Compound; Space group; Case; Functional; Remark; Calculated electronic band gap [eV]; expt.
Ge3C; P63mc; -; DFT-PBEsol; -; 0.00; -
Hf2S3Se; Cm; -; rev-vdW-DF2; -; 0.19; -
Ga2O3; R-3, no. 148; -; DFT-PBE; -; 2.42; Ga2O3 (β, monoclinic): band gap 4.8 eV (approximate)
MoReSTe3; P3m1, no. 156; -; DFT-PBE; -; 0.00; -
Si3Ge2Sn; Imm2, no. 44; (001) biaxial strain, ε = -0.5%; HSE06@PBE; -; 0.81; -
Cu2CdWO4; I4mm; at 16 GPa; DFT (LDA); -; 0.76; -
CaMnAsBi; I4/mmm, no. 139; -; DFT (LDA); -; 0.00; -
SnGeO4; Cmmm; +1% uniaxial strain along [100]; TPSS; -; 0.73; -
orthorhombic FeS2; -; -; GW (G0W0@PBE); -; 0.66; -
SrPbTi2O6; P4/mmm; at 3 GPa; DFT-r2SCAN; -; 2.34; Pb0.5Sr0.5TiO3 (alloy): optical gap 3.55 eV (film)
SnGeSTe; Cm; -1% uniaxial strain along [010]; PBE0@PBE; -; 1.24; -
InAlPSb; Pmm2, no. 25; -2% strain applied along the [001] axis; GW (G0W0@LDA); -; 0.59; -
quartz-type GeO2; -; -; HSE06+D3(BJ); -; 5.32; band gap 6.6 eV (hexagonal, quartz type)
HfO2; C2/m, no. 12; -; DFT-PBEsol; -; 4.96; HfO2 (phase not stated): band gap 5.68 eV (approximate value)
lithiophilite (LiMnPO4); -; -; SCAN; not the ground state; 3.03; -
ZrSiO4; F-43m, no. 216; -; BLYP; -; 4.87; ZrSiO4 (amorphous): band gap 6.0 eV
TaSbO5; Cmcm, no. 63; -; DFT-PBEsol; -; 2.26; -
MgZnO2; P3m1, no. 156; -; GW (G0W0@PBE); -; 3.40; Mg0.5Zn0.5O (alloy): band gap 4.5 eV (film)
KLi2AuO2; I4mm, no. 107; -; HSE06@PBE; -; 4.14; -
GaBP2; P-4m2, no. 115; Pmm2 ordered phase, 33% dissimilar pairs; HSE06@PBE; -; 1.05; -
Zn3Si2GeN6; P31m, no. 157; -; DFT-PBE; -; 0.00; -
AgCu5Cl6; P3m1, no. 156; +1.5% strain along [11-20], no Poisson relaxation; DFT (LDA); -; 0.34; -
WGeSi; Cmmm, no. 65; (001) biaxial strain, ε = +2.4%; DFT-r2SCAN; -; 0.00; -
HfSnCl8; P2, no. 3; constrained to the HfTiCl8 lattice; DFT (LDA); -; 2.22; -
tetragonal BaTiO3; P4mm, no. 99; -; PBEsol+U; -; 2.07; band gap 3.2 eV
LiNiOS; R3m, no. 160; at 16 GPa; WC; -; 0.00; -
NaLiSiH6; F-43m, no. 216; +0.5% strain applied along the [111] axis; HSE06@PBE; -; 2.49; -
NbMoCo6; P-6m2, no. 187; -3.6% strain along [11-20], no Poisson relaxation; DFT-PBE; -; 0.00; -
Ge3Si3N8; R3, no. 146; (0001) biaxial strain, ε = +0.75%; PBE0@PBE; -; 4.85; -
Ca2PbSnF8; P4mm; -; r2SCAN+rVV10; -; 3.72; -
Ga5P3As2; R3m, no. 160; -0.5% strain applied along the [0001] axis; PBE+D3(BJ); -; 1.15; unstrained GaAs0.4P0.6 (alloy, F-43m): band gap 2.1 eV (300 K)
Cu2BiSbS4; P21/m; +2.4% uniaxial strain along [010]; PBE0; -; 2.03; -